ZnSe in P3m1 by PET-OMat-S+D3(BJ) (machine-learned potential) -> volume 23 Å³ per atom; vs measured: ZnSe (F-43m): volume 22.55 Å³/atom (diffraction)
L12-ordered Pt3Ni by r²SCAN -> volume 14 Å³ per atom
AgSnGaF6 in P312, No. 149 by PET-OMat-S (machine-learned potential) -> volume 16 Å³ per atom
Ti2SiN in P63/mmc, No. 194 by PET-MAD-S 1.6 (machine-learned potential) -> volume 12 Å³ per atom
SnH in R-3m, No. 166 by rev-vdW-DF2 -> volume 20 Å³ per atom
As2Se3 in C2/m, No. 12, uniaxial strain ∥ [100]: -3% by r2SCAN+D3(BJ) -> volume 23 Å³ per atom; vs measured: unstrained As2Se3 (C2/m): volume 23.13 Å³/atom (diffraction)
GaAl3Sb3As in Pmm2, No. 25 by r²SCAN -> volume 28 Å³ per atom
Ta4Nb3 in R-3m, No. 166 by LDA -> volume 17 Å³ per atom
InGaAsSb in Pmm2, No. 25 by MACE-MPA-0+D3(BJ) (machine-learned potential) -> volume 29 Å³ per atom
SrAg3Ga2 in P6/mmm, No. 191 by HSE -> volume 21 Å³ per atom
CaIr2Ge2 in I4/mmm, No. 139 by r²SCAN -> volume 18 Å³ per atom
NaLiZnS2 in P3m1 by r²SCAN -> volume 18 Å³ per atom
Hf6NiGe2 in P-62m by HSE12s -> volume 19 Å³ per atom
Tl2PBi in I-42d, No. 122 by r²SCAN -> volume 34 Å³ per atom
ordered Mg0.5Hg0.5Te in P-4m2, No. 115, biaxial ε∥ = -1%, (001) plane by B3LYP+SOC -> volume 36 Å³ per atom
Rb2CuAgZn2Se4 in C2/m, No. 12, uniaxial strain ∥ [100]: -0.8% by GGA-PBEsol -> volume 26 Å³ per atom
Pb5C2Ge3 in R3m, No. 160, at p = 4 GPa by HSE -> volume 25 Å³ per atom
WPtNi in I4mm, No. 107 by GGA-PBEsol -> volume 14 Å³ per atom
MgNi2In in P4/mmm, No. 123 by MS-PBEl -> volume 14 Å³ per atom
AlBAs2 in P-4m2, No. 115, biaxial ε∥ = +0.75%, (001) plane by PET-MAD-S 1.6 (machine-learned potential) -> volume 18 Å³ per atom
CaSc2Ni3 in P4/mmm, No. 123 by vdW-DF -> volume 18 Å³ per atom
SrFeCoSi2 in I-4m2, +0.75% biaxial strain in the (001) plane by HISS -> volume 17 Å³ per atom
BaRh3B2 in P6/mmm, No. 191, biaxial ε∥ = +1%, (0001) plane by r²SCAN -> volume 14 Å³ per atom
K2ZnO2 in I4/mmm by LDA -> volume 18 Å³ per atom